Computed values

* ilmenite-type LiNbO3 (R-3): WC volume 11.1 Å³/atom; vs experimental value: volume 11.26 Å³/atom (diffraction)
* In2NP (P3m1, No. 156): PET-OMAD-S (machine-learned potential) volume 20.2 Å³/atom
* Janus PtSSe: PBE+D3(BJ) volume 18.4 Å³/atom
* SnPbZrTiO6 (Pmm2, No. 25): DFT-PBEsol volume 13.5 Å³/atom
* 2H-WSSe: PET-MAD-S 1.6+D3(BJ) (machine-learned potential) volume 19.2 Å³/atom
* SrCaSi (Pnma): PET-OMAD-S (machine-learned potential) volume 29.2 Å³/atom; vs experimental value: volume 30.63 Å³/atom (diffraction)
* B2 HfRu (Pm-3m): DFT-PBE volume 17.0 Å³/atom; vs experimental value: volume 16.77 Å³/atom (diffraction)
* CuInW2O8 (C2/c): DFT-r2SCAN volume 11.6 Å³/atom; vs experimental value: volume 11.68 Å³/atom (diffraction)